Computed values

## rhombohedral ZrSn3S7Te in R3m
SevenNet-0 (machine-learned potential) results
wavenumber of the lowest-lying optical phonon at the Brillouin zone centre (negative if imaginary): 39.53 1/cm

## hexagonal Mg3ZnO4 in P-6m2
DFT-LDA results
volume per atom: 10.8 Å³/atom

## ZrNbSi2 in Pmc21
PET-OMat-S (machine-learned potential) results
shear modulus (VRH average): 95.05 GPa
polycrystalline Young's modulus (Hill): 237.3 GPa
VRH Poisson's ratio: 0.248
speed of sound (longitudinal, polycrystalline): 6.874 km s⁻¹
S-wave velocity of the polycrystalline material: 3.978 km s⁻¹
θD from elastic constants: 515.2 K

## rhombohedral Sn2Si3C2Ge3 in R3m, -1.2% biaxial strain in the (0001) plane
SevenNet-l3i5 (machine-learned potential) results
remark: doubtful: it relaxed to a cell whose proportions differ from the given one's by over 8%
volume per atom: 19.0 Å³/atom

## tetragonal CoNi2Si6 in I4/mmm
LAK results
density of electronic states g(E) within roughly 0.2 eV on either side of the Fermi level: 0.124 states/eV per atom

## orthorhombic AuCuO in Cmme
GGA-PBE results
frequency of the highest optical mode at Γ in the computed cell: 625.9 1/cm

## orthorhombic SrAl2ZrO6 in Imm2, +0.8% biaxial strain in the (001) plane
MACE-MPA-0 (machine-learned potential) results
volume per atom: 10.8 Å³/atom

## tetragonal CsLaTi2O6 in P4/mmm
GGA-PBE results
calculated lowest direct band-gap energy E_dir: 1.707 eV

## monoclinic Sc3AlO6 in Cm
MACE-MPA-0+D3(BJ) (machine-learned potential) results
B0: 142 GPa

## HfSnS2Se2, two-dimensional (2D) nanosheet, +1.5% uniaxial strain along a shortest lattice vector, other dimensions held
HSEsol results
calculated band-gap energy: 0.33 eV

## rhombohedral ZrNbO4 in R-3m
GGA-PBE results
volume per atom: 10.9 Å³/atom

## trigonal MgBe2N2 in P-3m1
GGA-PBEsol results
volume per atom: 7.6 Å³/atom
experiment: volume 7.70 Å³/atom (diffraction)

## PbCo2TiO6 in R3
CHGNet 0.3.0 (machine-learned potential) results
volume per atom: 11.6 Å³/atom

## ScCuSTe in Pmm2, -1% uniaxial strain along [001]
GGA-PBEsol results
strain energy: 0.381 meV/atom
uniaxial stress (tension positive): -0.543 GPa

## rhombohedral AgYF2I2 in R3m
r²SCAN+rVV10+SOC results
remark: doubtful: it includes the strain energy of another functional's geometry
heat of formation: -2.27 eV per atom

## ReSTe in R3m, +1% biaxial strain in the (0001) plane
r²SCAN+rVV10 results
density of electronic states g(E) within roughly 0.2 eV on either side of the Fermi level: 0.787 states/eV per atom
average vF: 2.919 10⁵ m/s

## RuRh2Ni in P3m1, on the lattice of RuCo2Ni
GGA-PBEsol results
mean nearest-neighbour distance: 2.440 angstrom
mean Rh-site bond distance (CN = 12): 2.536 angstrom

## trigonal CdHgZn2S4 in P3m1, -3% biaxial strain in the (0001) plane, other dimensions held
GGA-PBE results
remark: without LO-TO splitting
ω_max(Γ): 345 1/cm

## monoclinic ZrPtS4 in C2/m, +1.6% uniaxial strain along [001]
optB88-vdW results
electron effective mass m*: 0.38 m_0

## tetragonal CrF2 in P42/mnm
r²SCAN+rVV10 results
remark: not the ground state
maximum local spin moment: 3.751 μB
experiment: CrF2 (distorted rutile, P21/c): ordered moment 4 μB (for Cr)

## orthorhombic HfZrN2 in Pmmn
GGA-PBE results
density of electronic states g(E) within roughly 0.2 eV on either side of the Fermi level: 0.241 states/eV per atom

## trigonal CoCu in P-3m1
MACE-MPA-0 (machine-learned potential) results
stiffness matrix element C44: 49.01 GPa
VRH Poisson's ratio: 0.325
speed of sound (longitudinal, polycrystalline): 5.217 km s⁻¹
S-wave velocity of the polycrystalline material: 2.658 km s⁻¹
θD from elastic constants: 393.9 K

## WMoS4, two-dimensional (2D) nanosheet
MACE-MPA-0 (machine-learned potential) results
heat of formation: -0.86 eV per atom

## trigonal Se in P3221, -0.5% biaxial strain in the (0001) plane
vdW-DF-cx results
strain energy: 0.144 meV/atom
average in-plane stress (tensile positive): -0.200 GPa

## W3MoSe8 in P-6m2, -0.75% uniaxial strain along [1-100]
rev-vdW-DF2 results
average transverse strain: 0.133 %

## rhombohedral Sr2HgB2O6 in R-3m, -1% biaxial strain in the (0001) plane
GGA-PBEsol results
electron effective mass m*: 0.38 m_0

## wurtzite AlP, +3% uniaxial strain along [11-20]
GW (G0W0@PBE) results
calculated lowest direct band-gap energy E_dir: 3.005 eV
experiment: unstrained AlP (zincblende, F-43m): smallest direct gap 3.63 eV (at zone centre, extrapolated to 0 K)

## trigonal In6PAs3Sb2 in P3m1, +2.4% biaxial strain in the (0001) plane
GGA-PBE results
calculated band-gap energy: 0.00 eV

## tetragonal CsBiNb2O7 in P4/mmm
r²SCAN results
crystallographic density Dx: 6.185 g/cm3
mean nearest-neighbour distance: 2.110 angstrom
a-axis length: 3.886 angstrom
unit-cell edge length c: 11.37 angstrom
mean Bi-site bond distance (CN = 12): 2.703 angstrom

## rhombohedral KBe2BO3F2 in R32, +1.6% uniaxial strain along [11-20]
PET-OMat-S (machine-learned potential) results
volume per atom: 12.6 Å³/atom
experiment: unstrained KBe2BO3F2 (R32): volume 11.78 Å³/atom (diffraction)

## cubic Zn2AgAl in F-43m
PET-MAD-S 1.6 (machine-learned potential) results
volume per atom: 15.5 Å³/atom

## orthorhombic CsAg3Co4F12 in Amm2
r²SCAN results
magnetic moment: 0.00 μB per atom